First-principles data

| Formula | Symmetry | Case | experiment | Functional | Remark | Result |
|---|---|---|---|---|---|---|
| monoclinic Al₃InSnO₈ | Cm | - | - | DFT-r2SCAN | - | frequency of the highest optical mode at Γ in the computed cell 855.6 cm⁻¹; energy of mixing ΔE_mix (reference states: In₄SnO₈ and Al₄SnO₈, both in space group C2/m) 14.37 meV atom⁻¹ |
| tetragonal AgAlGeO₄ | I-4 | - | - | DFT-PBEsol | - | bulk modulus B_0 76 GPa |
| trigonal Hg₂Cd₄S₃Se₃ | P3m1 | - | - | Stillinger-Weber (force field) | without LO-TO splitting | highest phonon wavenumber at q = 0 (without LO–TO splitting) 364 cm⁻¹ |
| tetragonal SrCaLa₄C₂Sn₂ | I4/mmm | - | - | DFT-PBEsol | doubtful: the cell and its end members may not have kept one structure | energy of mixing ΔE_mix (reference states: CaLa₂CSn and SrLa₂CSn, both in space group P4/mmm) 2.355 meV atom⁻¹ |
| RbRhS2 | R-3m | - | - | SevenNet-0 (machine-learned potential) | - | bulk modulus B_0 54 GPa |
| hexagonal BaCdOTe | P6₃mc | - | - | DD-RSH-CAM | - | calculated smallest direct gap 2.869 eV |
| hexagonal Hf₃CN₂ | P-62m | - | - | DFT-r2SCAN | - | ΔH_f -1.11 eV/atom |
| orthorhombic WP₂ | Cmc2₁ | -1% equibiaxial strain in (001) | unstrained WP2 (Cmc21): volume 14.64 Å³/atom (diffraction) | PET-OMAD-S (machine-learned potential) | - | volume per atom 14.3 Å³/atom |
| trigonal Ba₂SrTi₃O₉ | P3m1 | - | - | DFT-PBEsol | doubtful | hole effective mass (harmonic mean over directions) 1.418 m_e |
| tetragonal ZnPd₂In | P4/mmm | - | - | PBEsol+DMFT | - | long-time d-shell moment in the paramagnet (maximum over sites) 0.013 Bohr magnetons; largest instantaneous d-electron local moment 0.618 Bohr magnetons; mass enhancement m*/m 1.013 |
| tetragonal Al₅N₄As | I-4m2 | - | - | DFT (LDA) | - | density of states N(E) averaged over approximately E_F ± 0.2 eV 0.116 states/eV per atom |
| Ta4Mo | R-3m | +2.25% uniaxial strain along [11-20], other dimensions held | - | HISS | - | calculated energy gap 0.00 eV |
| trigonal WMo₂S₅Te | P3m1 | - | - | rVV10 | - | cell parameter a 3.277 angstrom; lattice constant c 19.01 angstrom; crystal density 6.232 g cm⁻³; mean nearest-neighbour distance 2.478 angstrom |
| orthorhombic YInO₃ | Pna2₁ | keeping the BiInO₃ lattice | - | DFT-PBEsol | - | calculated smallest direct gap 2.286 eV |
| monoclinic Hf₂NiS₄ | Cm | - | - | r²SCAN+rVV10 | - | volume per atom 18.7 Å³/atom |
| La2MnCoSi6 | Amm2 | -0.75% biaxial strain in the (001) plane | - | DFT-r2SCAN | without LO-TO splitting | highest phonon wavenumber at q = 0 (without LO–TO splitting) 390 cm⁻¹ |